BaAlSnH (space group P3m1, #156)
functional: hybrid DFT (HSE06)
volume per atom: 24.3 Å³/atom

K2TiBr6 (space group Fm-3m)
functional: DFT (PBE)
volume per atom: 33.3 Å³/atom

CsSi<sub>2</sub>BO<sub>6</sub> (space group Cc, #9)
functional: DFT (r2SCAN)
volume per atom: 16.0 Å³/atom
experiment: CsSi2BO6 (I41/acd): volume = 13.66 Å³/atom (diffraction)

rhombohedral Y2Fe17 (space group R-3m)
functional: DFT (r2SCAN)
volume per atom: 13.8 Å³/atom

covellite CuS (space group P63/mmc)
functional: DFT (PBEsol)
volume per atom: 16.3 Å³/atom
experiment: volume = 17.01 Å³/atom (diffraction)

CsScO<sub>2</sub> (space group Cmce, #64)
functional: DFT (PBE)
volume per atom: 23.1 Å³/atom

Li9Fe2Pd9 (space group P4mm)
functional: DFT (r2SCAN)
volume per atom: 13.2 Å³/atom

K<sub>2</sub>CoPdF<sub>6</sub> (space group P-1, #2)
functional: r²SCAN+U
volume per atom: 14.7 Å³/atom

CuHgGaSe<sub>3</sub> (space group C222<sub>1</sub>, #20)
functional: DFT (r2SCAN)
volume per atom: 24.2 Å³/atom

MnTaWO<sub>6</sub> (space group P4<sub>2</sub>nm, #102)
functional: DFT (PBE)
volume per atom: 11.6 Å³/atom

Lu2BeSe4 (space group Fd-3m)
functional: r²SCAN+rVV10
volume per atom: 23.5 Å³/atom

V3C2 (space group Cmcm)
functional: DFT (r2SCAN)
volume per atom: 9.7 Å³/atom